Simulation summary

[PET-OMAD-S (machine-learned potential)] AgCu₂Sn (Pmn2₁, No. 31): volume = 15.3 Å³ per atom
[DFT-PBEsol] lonsdaleite (carbon) (P6₃/mmc, No. 194): volume = 5.6 Å³ per atom [experiment: volume = 5.66 Å³/atom (diffraction)]
[DFT-PBEsol] ScGaO₃ (C2/m, No. 12): volume = 11.8 Å³ per atom
[r²SCAN+D3(BJ)-ATM] cotunnite-type zirconium(IV) oxide (Pnma, No. 62): volume = 10.1 Å³ per atom [experiment: ZrO2 (P21/c): volume = 11.88 Å³/atom (diffraction)]
[PET-OMAD-S+D3(BJ) (machine-learned potential)] K2BrI (P4/mmm): volume = 31.6 Å³ per atom
[DFT-PBEsol] beta-niobium hemicarbide (P-31m, No. 162): volume = 13.7 Å³ per atom
[vdW-DF2] CuCrBr₄ (P2/m, No. 10): volume = 27.7 Å³ per atom
[Stillinger-Weber (force field)] ordered Zn₀.₇₅Cd₀.₂₅Te₀.₇₅Se₀.₂₅ (R3m, No. 160): volume = 28.2 Å³ per atom